{"formula": "Y2TeS", "sg": "P6_3/mmc", "xc": "vdW-DF2", "remark": "doubtful: it includes the strain energy of another functional's geometry", "formation energy from the elements [eV per atom]": -1.69}
{"formula": "Bi4Sc2Ba3", "sg": "C2/m", "case": "neutral missing Bi atom (6-fold site), 27-atom host supercell, chemical potentials taken from the elemental phases", "xc": "r2SCAN meta-GGA", "energy of formation [eV]": 2.18}
{"formula": "TlAgO2(11-20) slab", "sg": "R-3m", "case": "slab thickness = 12.0 Å", "xc": "r2SCAN meta-GGA", "E_surf [J m⁻²]": 0.62}
{"formula": "Zr4ZnN3", "sg": "P63/mmc", "case": "neutral Zn interstitial, 48-atom cell", "xc": "HISS", "density of states N(E) averaged over approximately E_F ± 0.4 eV [states/eV per atom]": 0.226}
{"formula": "VNi7", "sg": "Fm-3m", "case": "neutral Ni vacancy (next to 12 Ni), 32-atom cell", "xc": "SOGGA", "density of states N(E) averaged over approximately E_F ± 0.4 eV [states/eV per atom]": 1.322, "near-E_F spin polarization [%]": -28.54, "net spin magnetization integrated over the cell [μB]": 7.441, "maximum local spin moment [μB]": 0.763}
{"formula": "PdF4", "sg": "I4_1md", "xc": "HSEsol", "atomic volume [A^3/atom]": 12.5, "expt.": "PdF4 (Fdd2): volume = 12.57 Å³/atom (diffraction)"}
{"formula": "InMgBa4(110) slab", "sg": "P4/mmm", "case": "slab thickness = 9.0 Å", "xc": "EV93", "remark": "doubtful", "density of states N(E) averaged over approximately E_F ± 0.2 eV [states/eV per atom]": 1.181}
{"formula": "HfGe3Si2N8", "sg": "C2/m", "case": "neutral Hf-on-Si antisite, 28-atom cell", "xc": "M06-SX", "calculated max. energy gap near E_F [eV]": 2.212, "calculated HOMO-LUMO energy gap ΔE_HL [eV]": 2.212}